HSE06 predicts that K2Al4GeSiAs2 in P3m1, trigonal has a computed band gap of 0.8 eV.
r²SCAN gives Co3Mn10N13 (001) in C2/m, monoclinic a surface energy σ of 1.5 J/m2.
r²SCAN predicts that GeSiN2 in Pna2_1, orthorhombic has a computed band gap of 2.1 eV.
a learned potential, harmonic, on a structure that the potential relaxed and DFT didn't gives SiO2 in Ia-3, cubic a lowest zone-center optical phonon frequency (MLIP, imaginary shown as negative) of 95 cm⁻¹, an ω_max(Γ) (MLIP, no LO-TO splitting) of 1285 cm⁻¹, a minimum phonon frequency over cell-doubling q-points with a machine-learned interatomic potential (negative values denote imaginary frequencies) of 33 cm⁻¹, a frequency of the most unstable phonon mode with a machine-learned interatomic potential (negative, or 0 if all modes are stable) of 0 cm⁻¹, a highest phonon frequency from a machine-learned interatomic potential of 1315 cm⁻¹ and a ⟨ω_ph⟩ (ML potential) of 575 cm⁻¹. Measurements on SiO2 (P42/mnm) find a highest zone-centre phonon of 966.2 cm⁻¹ (Raman).
r²SCANh predicts that Cs2PbGe in I-42d, tetragonal has a volume per atom of 44 A^3/atom.
r²SCAN gives Ba3Be4Si4B4O21 in P2_1, monoclinic a net magnetization of 0.0 μB/atom.
r²SCAN+rVV10 predicts that MgIrSbS3 (001) in P2_1, monoclinic has a surface energy σ of 0.8 J/m2.
GGA-PBEsol gives Zr5CoSb3 in P63/mcm a net magnetization of 0.0 μB/atom.